DFT results

When TaCoSe5 (Cmcm) is calculated with r2SCAN+rVV10, the largest Se–ligand distance in the first coordination shell is 2.641 Å. We ran rSCAN on CsCl-type ScSb and found that its volume is 24 Å³/atom. In experiments on ScSb (Fm-3m), the volume is 25.05 Å³/atom (diffraction). When W2MoSiC4 (P3m1) is calculated with hybrid DFT (HSE06), the density of states N(E) averaged over approximately EF ± 0.4 eV is 0.393 states/eV per atom. When RbAuF6 (R-3) is calculated with hybrid DFT (HSE06), the calculated band gap is 4.6 eV. When ScAuSn5 (P4/mmm) is calculated with hybrid DFT (HSE06) (remark: doubtful), the density of states N(E) averaged over approximately EF ± 0.2 eV is 0.421 states/eV per atom. When BeGa2Te4 (I-4) (+2% biaxial strain in the (001) plane) is calculated with GLLB-SC, the electron band mass is 0.47 m_0. We ran HSE12s on NaCd2InSe4 (I-42m) (on the lattice of AgCd2InSe4) and found that its calculated band gap is 2.2 eV. When YPdAl5 (P4/mmm) (+0.5% uniaxial strain along [100]) is calculated with hybrid DFT (HSE06), the calculated band gap is 0.0 eV. We ran MACE-MPA-0 (machine-learned potential) on Ta3NbSn2S12 (P1) and found that its G_Hill is 12.98 GPa, its VRH Young's modulus is 31.83 GPa, its νH is 0.226, its polycrystalline longitudinal sound velocity is 2.747 km/s, its transverse sound velocity vt of the polycrystalline aggregate is 1.634 km/s and its Debye temperature from elastic constants is 187.1 K. When VMo3B4 (Cmc21) (Cmc21 order with 40% unlike pairs) is calculated with optB88-vdW, the density of states N(E) averaged over approximately EF ± 0.4 eV is 0.534 states/eV per atom. When Cd2Hg2SeTe3 (P1) is calculated with DFT (r2SCAN), the energy difference ΔE with respect to the Amm2 ordered configuration is 3.391 meV/atom. We ran DFT (PBEsol) on MnMo7 (P4/mmm) (-0.8% biaxial strain in the (100) plane) and found that its calculated band gap is 0.0 eV. When Ag3AsS4 (Pmn21) (+2.25% shear strain between [100] and [010]) is calculated with DFT (PBEsol) (remark: doubtful: the gap is so narrow that the bands may be inverted), the electron band mass is 0.08 m_0. We ran vdW-DF on Hg3Mn3Se2Te4 (P3m1) (remark: doubtful: it includes the strain energy of another functional's geometry) and found that its formation enthalpy is -0.2 eV per atom. We ran DFT (PBEsol) on hexagonal Li3Sb (+3.6% biaxial strain in the (0001) plane, other dimensions held) (remark: without LO-TO splitting) and found that its highest Γ-point phonon frequency is 423 1/cm. We ran r2SCAN+rVV10 on C7H10O5 (P1) (remark: doubtful) and found that its directional harmonic mean hole mass ⟨1/mh*⟩⁻¹ is 6.848 m_0. We ran DFT (PBEsol) on NbCo2Ag (Fm-3m) and found that its volume is 13 Å³/atom. When HfRhP (Pnma) is calculated with hybrid DFT (HSE06), the volume is 15 Å³/atom. We ran DFT (PBEsol) on TaPd2Ni (I4/mmm) and found that its formation enthalpy is -0.4 eV per atom. We ran hybrid DFT (HSE06) on LuCuP2 (P4/nmm) and found that its minimum optical phonon frequency ω_min at the Γ point (imaginary modes negative) is -240.8 1/cm. When La2ZnPtO6 (C2/m) is calculated with hybrid DFT (HSE06) (remark: doubtful), the electron band mass is 1.04 m_0. When Ni2MnFe (P4/mmm) is calculated with MACE-MPA-0 (machine-learned potential), the energy difference ΔE with respect to the Pmmm ordered configuration is -11.59 meV/atom. We ran MACE-MPA-0 (machine-learned potential) on FeNi3S4 (P-43m) (remark: without LO-TO splitting) and found that its highest Γ-point phonon frequency is 381 1/cm. When Ti5Co2 (C2/c) (+1% uniaxial strain along [010]) is calculated with DFT (r2SCAN), the largest Co–ligand distance in the first coordination shell is 2.888 Å.